HSE06 hybrid DFT run on cadmium titanium oxide CdTiO₃ (I4/mcm) finished: mean atomic volume = 11.0 Å3/atom [experiment: CdTiO3 (Pna21): volume 11.03 Å³/atom (diffraction)]